{"compound": "Pd4ZnGaP", "space_group": "P4/mmm", "method": "DFT (r2SCAN)", "formation energy [eV atom⁻¹]": -0.50}
{"compound": "Zn2HfO4", "space_group": "C2/m", "method": "vdW-DF3-opt2", "mean atomic volume [A^3/atom]": 12.6}
{"compound": "ordered SrSnAs₀.₅P₀.₅", "space_group": "Pm", "method": "BLYP", "near-Fermi-level density of states (DOS, window half-width ≈ 0.4 eV) [states/eV per atom]": 0.406}
{"compound": "LaYCN2O2", "space_group": "P3m1", "method": "DFT (LDA)", "formation energy [eV atom⁻¹]": -2.43}
{"compound": "WC-type RuB", "system": "biaxial ε∥ = +3.6%, (112̄0) plane", "method": "hybrid DFT (HSE06)", "lowest q = 0 optical phonon frequency ν_opt (minus sign if imaginary) [cm-1]": 467.9}
{"compound": "AuNiTaTi", "space_group": "P4mm", "method": "SevenNet-l3i5 (machine-learned potential)", "bulk modulus [GPa]": 191}
{"compound": "Cu₂SrS₂", "space_group": "P3̄m1", "method": "DFT (PBEsol)", "remark": "without LO-TO splitting", "highest optical phonon frequency at Γ [cm-1]": 309}
{"compound": "Ga₂CuLiSeS₃", "space_group": "P1", "method": "SevenNet-0 (machine-learned potential)", "bulk modulus [GPa]": 51}
{"compound": "Ti2SiSb3", "space_group": "P-4m2", "method": "MS2", "near-Fermi-level density of states (DOS, window half-width ≈ 0.2 eV) [states/eV per atom]": 0.365}
{"compound": "Bi₄As₂Se₃", "space_group": "P3̄m1", "method": "optB86b-vdW", "direction-averaged hole mass mh (harmonic mean) [m₀]": 0.241}
{"compound": "ZnCd₂CaTe₄", "space_group": "R3m", "method": "DFT (r2SCAN)", "direction-averaged hole mass mh (harmonic mean) [m₀]": 0.413}
{"compound": "Fe₂SrSiP", "space_group": "I4mm", "method": "hybrid DFT (HSE06)", "calculated bandgap [eV]": 0.00}
{"compound": "Ba4Ge2SeS7", "space_group": "P1", "method": "r²SCAN+D3(BJ)-ATM", "remark": "doubtful: it includes the strain energy of another functional's geometry", "formation energy [eV atom⁻¹]": -1.77}
{"compound": "CaO", "space_group": "P6₃/mmc", "method": "rigid-ion Morse (force field)", "mean atomic volume [A^3/atom]": 13.7, "measured": "CaO (Fm-3m): volume 13.92 Å³/atom (300 K, diffraction)"}
{"compound": "M'-type TaYO₄", "method": "hybrid DFT (HSE06)", "cell length a [angstrom]": 5.111, "b lattice parameter [angstrom]": 5.475, "cell parameter along the c axis [angstrom]": 5.291, "volumetric mass density [g/cm³]": 7.538, "mean nearest-neighbour distance [angstrom]": 1.971, "lattice angle β of the conventional cell [°]": 96.51, "measured": "a = 5.109, c = 5.296 Å (powder, synchrotron X-ray diffraction, on the paper's own axes); TaYO4 (M' monoclinic, P2/c): density 7.55 g/cm³ (lightly doped phosphor)"}
{"compound": "CdZn3Hg2S5Se", "space_group": "Cm", "system": "+1.2% biaxial strain in the (001) plane", "method": "r²SCANh+SOC", "calculated direct gap Eg,dir [eV]": 1.409, "energy difference ΔE with respect to the unstrained lattice [meV atom⁻¹]": 2.359, "average in-plane stress (tensile positive) [GPa]": 1.374}
{"compound": "ordered Cs₀.₂K₀.₈H", "space_group": "C2/m", "system": "biaxial ε∥ = -1.5%, (001) plane", "method": "DFT (PBEsol)", "calculated direct gap Eg,dir [eV]": 2.759}
{"compound": "ordered In₀.₅Ga₁.₅CuO₃", "space_group": "C2/m", "method": "DFT (PBEsol)", "formation energy [eV atom⁻¹]": -1.34}
{"compound": "GaY₂Ge", "space_group": "Amm2", "method": "MN12-L", "calculated bandgap [eV]": 0.00}
{"compound": "PtBa₂", "space_group": "R3̄m", "method": "OFR2", "near-Fermi-level density of states (DOS, window half-width ≈ 0.2 eV) [states/eV per atom]": 0.543, "average electron speed at the Fermi level [10⁵ m/s]": 4.306}
{"compound": "LaCN₂F", "space_group": "Cmcm", "method": "DFT (r2SCAN)", "G_Hill [GPa]": 42.26, "polycrystalline Young's modulus (Hill) [GPa]": 111.9, "Poisson's ratio (Voigt–Reuss–Hill average)": 0.324, "isotropic aggregate VP [km/s]": 5.710, "transverse acoustic velocity vT in polycrystalline form [km/s]": 2.917}
{"compound": "Sr₄RaBaS₆", "space_group": "C2/m", "method": "DFT (PBEsol)", "bulk modulus [GPa]": 50}
{"compound": "Ni₂PtCo₃", "space_group": "P3m1", "method": "DFT (PBEsol)", "remark": "without LO-TO splitting", "highest optical phonon frequency at Γ [cm-1]": 302}
{"compound": "Sc2SeS", "space_group": "R-3m", "method": "DFT (PBEsol)", "lowest q = 0 optical phonon frequency ν_opt (minus sign if imaginary) [cm-1]": 171.4, "phonon contribution to the basal-plane electrical resistivity at room temperature [μΩ·cm]": 28.55, "phonon-induced electrical resistivity in the c direction at room temperature [μΩ·cm]": 69.78, "electron-phonon interaction constant lambda": 0.432, "mean free path of electrons at room temperature [nm]": 4.692}
{"compound": "ordered In₀.₅Ga₀.₅P₀.₅Sb₀.₅", "space_group": "R3m", "system": "lattice fixed to that of InGaAsSb", "method": "DFT (r2SCAN)", "near-Fermi-level density of states (DOS, window half-width ≈ 0.2 eV) [states/eV per atom]": 0.106}
{"compound": "Sr₂C₃", "space_group": "Pnnm", "method": "GLLB-SC", "remark": "doubtful", "direction-averaged hole mass mh (harmonic mean) [m₀]": 1.900}
{"compound": "WNb₂B₆", "space_group": "R3̄m", "method": "rSCAN", "mean atomic volume [A^3/atom]": 9.0}
{"compound": "Mg₄BeS₄Te", "space_group": "R3m", "method": "DFT (PBEsol)", "direction-averaged hole mass mh (harmonic mean) [m₀]": 0.406}
{"compound": "Zn2WO4", "space_group": "C2/c", "method": "r²SCAN+rVV10", "mean atomic volume [A^3/atom]": 13.2}
{"compound": "Na2HgCl4", "space_group": "Cmmm", "method": "DFT (r2SCAN)", "formation energy [eV atom⁻¹]": -1.53}
{"compound": "TiVSi₂C₄", "space_group": "P3m1", "method": "hybrid DFT (HSE06)", "remark": "doubtful: the average over energy may be far from the value at the Fermi level itself, and can even change the other way", "near-Fermi-level density of states (DOS, window half-width ≈ 0.2 eV) [states/eV per atom]": 0.156}
{"compound": "CuZnZr", "space_group": "P6̄m2", "method": "DFT (PBEsol)", "remark": "doubtful", "electrical resistivity at 300 K [μΩ·cm]": 41.6}